Computed values

When NaSbSe3 (space group C2/m) is calculated with HLE17, the mean electron effective mass is 0.40 m_e. We ran PET-MAD-S 1.6+D3(BJ) (machine-learned potential) on alpha-mercury sulfide (+0.8% biaxial strain in the (11-20) plane) (remark: without LO-TO splitting) and found that its highest zone-center phonon frequency is 337 cm-1. Measurements on unstrained HgS (cinnabar, P3121) find a highest zone-centre phonon of 347.6 cm⁻¹ (powder, Raman spectroscopy).